chalcopyrite CGSe
functional: HISS
calculated bandgap energy E_g from HISS: 1.88 eV
calculated difference between the lowest direct and fundamental band gaps (E_dir − E_g) in HISS: 0.00 eV
measured: band gap = 1.7 eV (experimental value quoted from Samanta)

TlAlI₄ (P2₁/c)
functional: HSEsol
calculated smallest valence-to-conduction band separation at the same k-point: 4.29 eV
theoretical density: 4.88 g cm⁻³
energy above the convex hull of competing phases: -60 meV per atom

Pd₂InGa (P6₃/mmc)
functional: the RPA on formation and cohesion (on PBEsol's orbitals)
remark: from fcc In
compound formation energy from RPA total energies: -0.61 eV per atom

CaMn6O12 (P-1)
functional: r²SCAN+U
mean atomic volume: 13.6 Å³ per atom